Simulation summary

* ordered MgMo$_{0.5}$W$_{0.5}$Se$_{4}$ [P2]: AM05 volume 23 Å³ per atom
* Li4BaBi2 [R-3m], (10-10) surface, 5.6 Å film: HSE06 (remark: doubtful: it includes the strain energy of another functional's geometry) surface energy 0.5 J/m²
* GdPdSb(10$\bar{1}$0) [P6$_{3}$mc], 3.9 Å film: MACE-MPA-0 (machine-learned potential) surface energy 1.2 J/m²
* SiTe [C2]: HSE06+D3 volume 31 Å³ per atom
* CaGa$_{4}$ [C2/m]: HSE06 calculated band gap 0.0 eV
* Nb$_{2}$Mn$_{3}$Ge [P6$_{3}$/mmc]: r2SCAN elastic constant C13 60.02 GPa, elastic constant C33 328.5 GPa, elastic constant C44 74.41 GPa, largest spin moment on one atom 2.023 μB, Poisson's ratio (Hill average) 0.194, longitudinal speed of sound in a polycrystal 5.662 km/s
* TiMo$_{3}$Se$_{8}$ [Pmm2], $\mathrm{P_{Se}}$ center (site 3 of 4), 1 in 16: r²SCAN+rVV10 density of states within about 0.4 eV of the Fermi level 0.426 states/eV per atom
* A15 Ta$_{3}$Au [Pm$\bar{3}$n], vanadium replacing gold, 25% V: PBEsol+DMFT largest lasting moment of a d shell in the paramagnet 0.206 μB, largest instantaneous moment of a d shell 1.837 μB
* InGa$_{2}$ [Fd$\bar{3}$m], $\mathrm{Pb_{In}}$ center, 1 in 8: MACE-MPA-0 (machine-learned potential) substitution energy 0.1 eV
* Be$_{2}$Zr(10$\bar{1}$1) [P6/mmm], 9.2 Å film: r²SCAN+D3(BJ) (remark: doubtful: the cells may differ in a second way, such as a distortion that only some of them made, so their differences needn't come from the stated change) work function 3.5 eV
* PtCuAl, (110) film, about 8 Å thick, with Co for the outermost Cu: HISS magnetic moment 0.4 μB per atom
* Hf2Nb3C2N3 [C2/m], (100) surface, 13.8 Å film: MVS work function 4.7 eV
* Ba$_{2}$In$_{2}$O$_{5}$ [P4/mmm], $\mathrm{Cd_{In}}$ center, 1 in 8: HSE06 (remark: doubtful) calculated widest gap near the Fermi level 1.003 eV, net spin moment of the cell 0.000 μB, largest spin moment on one atom 0.000 μB; vs lab value: Ba2In2O5 (Ima2): optical gap = 2.94 eV (at an unstated temperature, by diffuse reflectance spectroscopy, on a polycrystal)
* MgPbSSe(11$\bar{2}$0) [P$\bar{6}$m2], 8.0 Å film: r2SCAN surface energy 0.3 J/m²
* ordered Zr$_{0.75}$Ti$_{0.25}$N [P$\bar{1}$], $\mathrm{O_{N}}$ center (next to 1 Ti and 5 Zr), 1 in 16: HISS density of states within about 0.4 eV of the Fermi level 0.298 states/eV per atom
* Nb$_{2}$VWC$_{3}$(11$\bar{2}$0) [R3m], 7.7 Å film: PET-MAD-S 1.6 (machine-learned potential) surface energy 3.0 J/m²